Computed values

In experiments on CuInS2 (I-42d), the volume is 21.04 Å³/atom (diffraction).
Q: What does MS2 give for CuAu-ordered CuInS2?
A: The average volume per atom is 21.3 Å^3/atom.

Task: estimate the PET-MAD-S 1.6 (machine-learned potential) result for A15 Ta3Ge in Pm-3n.
Answer: ΔEf -0.21 eV per atom

Q: What does r2SCAN+rVV10 give for CrHfCN in I-4m2 (1 + 1 superlattice)?
A: The calculated bandgap energy is 0.00 eV.

Q: What does revTPSS give for YSe2 in Immm?
A: The average volume per atom is 24.3 Å^3/atom.

Task: estimate the PET-OMat-S (machine-learned potential) result for AlSiTa in Pmn2_1 (2:2 superlattice).
Answer: ΘD (elastic) 352.9 K

Q: What does HSE12s give for CoFe2Ni4W in P4/mmm (1:1 superlattice)?
A: The calculated bandgap energy is 0.00 eV.

Q: What does LDA give for Sc4CuAuZnAl in R3m (1 + 1 superlattice) (remark: doubtful: it includes the strain energy of another functional's geometry)?
A: The ΔEf is -0.46 eV per atom.

Q: What does vdW-DF2 give for Fe2InS2 in I4/mmm?
A: The calculated bandgap energy is 0.00 eV.

In the lab, MgO (Fm-3m) shows a volume of 9.34 Å³/atom (296 K, diffraction).
Q: What does PET-OMat-S (machine-learned potential) give for rock salt MgO?
A: The average volume per atom is 9.6 Å^3/atom.

Q: What does r2SCAN give for GeSiY2 in C2/m (4:4 superlattice)?
A: The crystal density is 5.208 g/cc, the ⟨dNN⟩ is 2.755 Å, the cell parameter a is 10.65 Å, the b is 4.282 Å, the c lattice constant is 15.58 Å and the lattice angle β of the conventional cell is 90.04 deg.

When Nb3Tl (Pm-3n) is measured, the volume is 18.58 Å³/atom (diffraction).
Q: What does SevenNet-0 (machine-learned potential) give for Nb3Tl in Pm-3n?
A: The average volume per atom is 19.3 Å^3/atom.

Q: What does PBEsol give for Co3MoNb4 in P4/mmm?
A: The average volume per atom is 14.4 Å^3/atom.

Task: estimate the PBEsol result for Al3FeLa in Pm-3m.
Answer: ΔEf -0.43 eV per atom

Q: What does PBEsol give for Mn4Fe2AlGa in Pmmm (2 + 2 superlattice)?
A: The total magnetic moment per atom is 1.37 μB per atom.

Q: What does r2SCAN give for 1T-NbSe2?
A: The electronic density of states near the Fermi level (within about 0.4 eV) is 0.523 states/eV per atom.

Task: estimate the MS0 result for AlFe2GaNi2Ti2 in P-4m2 (remark: doubtful: it includes the strain energy of another functional's geometry).
Answer: ΔEf -0.59 eV per atom